YSbSe3 [R3m] by HSE06 hybrid DFT -> calculated band gap 1.14 eV
rhombohedral ordered LiBr0.2Cl0.8 [R-3m] by r2SCAN meta-GGA -> calculated band gap 6.00 eV
orthorhombic CdBaGeTe4 [Ama2] by HSE06 hybrid DFT -> calculated band gap 1.29 eV
Li2PtO2 [Immm] by HSE06 hybrid DFT -> calculated band gap 3.55 eV
tetragonal ordered ZnTe0.2S0.8 [I-4m2] by G0W0 with spin-orbit coupling -> calculated band gap 2.41 eV
cubic SnPtTh [F-43m] by HSE06 hybrid DFT -> calculated band gap 1.08 eV
layered perovskite Ti2Ca3O7 by HSE06 hybrid DFT -> calculated band gap 4.09 eV; vs experimental value: band gap 3.94 eV (single crystal, 300 K, optical absorption)
trigonal Al7MgAg8O16 [P-3m1] by r2SCANh -> calculated band gap 0.00 eV
1T-ZrTe2 [P-3m1] by r2SCAN+D4 -> calculated band gap 0.00 eV
orthorhombic NbCuTl2S4 [Fddd] by HSE06 hybrid DFT -> calculated band gap 2.48 eV
LuCuS2 [P3m1] by HSE06 hybrid DFT -> calculated band gap 2.55 eV
rhombohedral ordered Ga0.5Al0.5Sb [R3m] by DD-RSH-CAM with spin-orbit coupling -> calculated band gap 0.94 eV